First-principles data

Eu4PdIn12 [Im-3m] was studied in PBE+U, where its largest spin moment on one atom equals 6.740 μB. Ge3Sb4 [P6_3/m] was studied in GGA-PBE, where its lowest optical phonon at the zone centre (negative if imaginary) equals -49.31 cm⁻¹. Within GGA-PBEsol, ordered Hf0.5Ti0.5Se2 [P2_1/m] (remark: doubtful: the gap is so narrow that the bands may be inverted) is found to have an electron effective mass of 0.36 electron masses. Within GGA-PBEsol, α-NiS [P63/mmc] (+2% uniaxial strain along [1-100]) (remark: doubtful) is found to have a mean Fermi velocity of 3.494 10⁵ m/s. Within MACE-MPA-0 (machine-learned potential), InSn [Cmme] (at 1 GPa) (remark: doubtful: it relaxed to a cell whose proportions differ from the given one's by over 8%; without LO-TO splitting) is found to have a highest zone-center phonon of 106 cm⁻¹. Within r2SCAN+D3(BJ), an ultrathin sheet of TiTe2 (titanium ditelluride) is found to have a lowest optical phonon at the zone centre (negative if imaginary) of 98.49 cm⁻¹. Within PET-OMat-S (machine-learned potential), AlCoPtNi [Pmm2] is found to have a volume of 13 Å³ per atom. Within GW (G₀W₀@LDA), rock-salt KCl [Fm-3m] (at 3 GPa) is found to have a calculated band gap of 8.5 eV. When KCl (Fm-3m) at ambient pressure is measured, the band gap is 8.7 eV (single crystal, direct). GaAlNAs [Pmm2] was studied in MACE-MPA-0 (machine-learned potential) (remark: doubtful: it relaxed to a cell whose proportions differ from the given one's by over 8%), where its volume equals 16 Å³ per atom. Within GFN1-xTB (tight binding), an ultrathin sheet of MoSSe is found to have a calculated band gap of 1.2 eV. HfTiVN3 [I4mm] was studied in GGA-PBE, where its density of states within about 0.2 eV of the Fermi level equals 0.512 states/eV per atom. ordered Ta0.5Nb0.5Co3 [P4/mmm] was studied in GGA-PBE (remark: doubtful: the differences between the cells may be largely numerical noise or rounding), where its density of states within about 0.2 eV of the Fermi level equals 1.021 states/eV per atom. Hf2NbTiO8 [P-42m] (-0.75% biaxial strain in the (001) plane) was studied in GGA-PBEsol (remark: doubtful: the cells may be in different spin or electronic states, so their differences needn't come from the stated change), where its density equals 8.359 g/cm³ and its mean distance to the nearest neighbour equals 1.957 Å. tetragonal BaTiO3 [P4mm] (+0.5% uniaxial strain along [100]) was studied in GGA-PBE (remark: doubtful), where its hole mass (harmonic mean over directions) equals 1.271 m_e. Within PET-OMat-S (machine-learned potential), kalininite (zinc thiochromite) (-1% uniaxial strain along [001]) is found to have a volume of 18 Å³ per atom. Experimentally, unstrained ZnCr2S4 (Fd-3m) has a volume of 17.78 Å³/atom (diffraction). Within r2SCAN0, beta-gallium(II) selenide [P6_3/mmc] (-2.25% biaxial strain in the (0001) plane, other dimensions held) is found to have a calculated band gap of 2.8 eV. In the lab, unstrained GaSe (P63/mmc) shows a band gap of 2.0 eV. Within GGA-PBE, BaSrTi2O6 (BST50) [Fm-3m] is found to have a hole mass (harmonic mean over directions) of 1.159 m_e. Within LDA (VWN), an ultrathin sheet of Fe2PCl (+0.5% uniaxial strain along a shortest lattice vector) (remark: doubtful: the cells may differ in a second way, such as a distortion that only some of them made, so their differences needn't come from the stated change) is found to have a density of states within about 0.2 eV of the Fermi level of 0.767 states/eV per atom, a spin polarisation near the Fermi level of -14.19 % and a largest spin moment on one atom of 2.022 μB. FeCoMnNi [P4mm] (on the lattice of FeCoPtNi) was studied in LDA (remark: doubtful), where its mean Fermi velocity equals 2.125 10⁵ m/s. Within HSE, Pb3ZrHf2O9 [P4mm] is found to have a calculated smallest direct gap of 3.720 eV. A sheet of GeSb2S2Te2 (+0.8% biaxial strain in its plane) was studied in r²SCAN (remark: doubtful), where its ionization energy equals 6.5 eV. Within GGA-PBE, Ag2CoSnO4 [C2/m] (spins alternating (110) planes) is found to have a magnetic moment of 0.0 μB per atom. Within GGA-PBEsol, MgCdS2 [R3m] (+2% biaxial strain in the (0001) plane, other dimensions held) is found to have an electron effective mass of 0.18 electron masses. YScInN3 [P3m1] was studied in GGA-PBEsol, where its formation energy equals -1.2 eV per atom.